Simulation summary

Q: What does r²SCAN give for ThFe2Co3 [Cmmm, #65]?
A: The energy of formation is -0.05 eV per atom.

Q: What does optB86b-vdW give for LuOI [P4/nmm, #129]?
A: The volume is 22.7 Å³ per atom.
As measured, LuOI (P4/nmm) has a volume of 22.80 Å³/atom (293 K, diffraction).

Q: What does r²SCAN give for the (01-15) surface of Hf2ZrN2 [R-3m, #166] (remark: on (01−15), next to Hf)?
A: The barrier to splitting adsorbed H2 in r2SCAN is 0.15 eV, the energy of H2's fragments side by side in r2SCAN is -1.19 eV and the transition-state energy for splitting H2 in r2SCAN is -0.03 eV.

Task: estimate the HSE06+D3 result for MgTeO4 [P2/c, #13].
Answer: theoretical band gap 3.93 eV

Task: estimate the r2SCAN+rVV10 result for the (20-1) surface of η2-CuAl [C2/m].
Answer: work function 4.30 eV

Q: What does PBEsol give for the (221) surface of Ta3Ge2 [P4/mbm, #127]?
A: The surface energy is 1.85 J/m².

Task: estimate the r²SCAN result for the (100) surface of NaGaGe2O6 clinopyroxene.
Answer: surface energy 0.94 J/m²

Task: estimate the r²SCAN result for CdTi2O5 [Cmcm, #63].
Answer: density 4.82 g/cm³, energy above competing phases 50 meV/atom and cohesive energy 5.86 eV/atom